First-principles data

Calculations on Ca4TiN4 (space group P-1) with HSEsol yield a volume per atom of 15.3 Å3/atom. Measurements on it find a volume of 15.77 Å³/atom (diffraction).

Calculations on BaLa3Ru7IrB8 (space group P-1) with DFT (r2SCAN) yield a volume per atom of 15.3 Å3/atom.

With DFT (r2SCAN), we obtain for TlScSiSeS3 (space group P21) a volume per atom of 23.9 Å3/atom.

With DFT-PBEsol, we obtain for V2RuB2 (space group Pmmn) a volume per atom of 9.8 Å3/atom.